- Ti5C2N3 [Immm], +1.5% biaxial strain in the (001) plane: SevenNet-0 (machine-learned potential) volume 10.0 Å³/atom
- D019 WCo3, biaxially strained by +1.6% in the (10-10) plane: EAM (force field) volume 12.3 Å³/atom; vs lab value: unstrained WCo3 (P63/mmc): volume 11.69 Å³/atom (diffraction)
- Cu4ZnHgSn2Se6Te2 [Cm], -3% uniaxial strain along [010]: DFT (r2SCAN) energy relative to the unstrained cell 4.714 meV/atom, uniaxial stress, positive in tension -1.962 GPa
- rhombohedral cobalt nickel silicide (CoNi2Si4) [R-3m]: DFT (PBEsol) energy of formation -0.46 eV/atom
- Cd3HgS2Te2 [Pm]: DFT (r2SCAN) energy of formation -0.52 eV/atom
- monoclinic Ag3Pd2Sn intermetallic [C2]: DFT (r2SCAN) theoretical band gap 0.00 eV
- AgYF4 [P4/mmm]: DFT (r2SCAN) volume 14.2 Å³/atom
- monoclinic Co3AuNi4 intermetallic [Cm]: DFT (PBEsol) net moment 0.96 μB/atom
- orthorhombic thallium gallium aluminum antimonide (Tl3GaAlSb5) [Imm2], biaxially strained by +1.6% in the (010) plane: OFR2 density of states within about 0.2 eV of the Fermi level 0.071 states/eV per atom
- orthorhombic MoPt2 intermetallic [Immm]: rev-vdW-DF2 volume 15.2 Å³/atom; vs lab value: volume 15.06 Å³/atom (diffraction)
- rhombohedral TaNb2W4Ti intermetallic [R-3m]: GAM volume 16.7 Å³/atom
- cubic perovskite potassium metaniobate: DFT (PBEsol) volume 12.7 Å³/atom; vs lab value: KNbO3 (P4mm): volume 12.98 Å³/atom (diffraction)
- PtRhNiAl3 [P4mm]: AM05 theoretical band gap 0.00 eV
- orthorhombic rhenium molybdenum selenide (ReMoSe4) [Cmmm]: rMS-RPBEl volume 21.0 Å³/atom
- trigonal manganese tin chloride (MnSnCl6) [P312], in the unit cell of MgSnCl6: hybrid DFT (HSE06) net moment 0.62 μB/atom
- tetragonal calcium iron platinum silicide (CaFePtSi2) [I-4m2]: SevenNet-l3i5 (machine-learned potential) (remark: without LO-TO splitting) top optical phonon 364 cm-1